DFT results

cubic Cs2NaCuCl6 (space group Fm-3m)
functional: r²SCAN+rVV10
magnetization M: 0.0 μ_B/atom

K4ZnP2 (space group R-3m)
functional: DFT (r2SCAN)
E_form: -0.5 eV/atom

trigonal Cs2SnCl6 (space group P-3m1)
functional: DFT (PBE)
volume: 35 Å³/atom
measured: Cs2SnCl6 (Fm-3m): volume = 30.78 Å³/atom (diffraction)

orthorhombic CsAlGeSi4 (space group Ama2)
functional: hybrid DFT (HSE06)
calculated VBM–CBM gap: 0.0 eV

cubic GdPdAu6 (space group Fm-3m)
functional: DFT (r2SCAN)
remark: the magnetic order is undecided
maximum local magnetic moment: 7.05 μB
magnetic polarization J: 0.58 T
abs(P(EF)): 4 %
energy change from FM to the most stable non-FM ordering: 3 meV per magnetic atom

LiNi2AlO4 (space group I4/mmm)
functional: r²SCAN+U
magnetization M: 0.0 μ_B/atom

orthorhombic LiFeO2 (space group Pbcn)
functional: r²SCAN+U
density: 4.57 g cm⁻³
E_hull (compound itself excluded from the hull): 74 meV per atom
measured: LiFeO2 (cubic, Fm-3m): density = 4.368 g/cm³ (single crystal)

Mg2PN3 (space group Cc)
functional: DD-RSH-CAM
calculated VBM–CBM gap: 5.8 eV
measured: Mg2PN3 (Cmc21): band gap = 5.3 eV (powder, N K-edge X-ray emission and absorption spectroscopy)